Computed values

As measured, Li3VO4 (Pmn21) has an optical gap of 3.87 eV (single crystal, UV-visible transmission edge).
Task: estimate the DFT-HSE06 result for Li3VO4 [I4/mmm].
Answer: computed min. direct gap 1.434 eV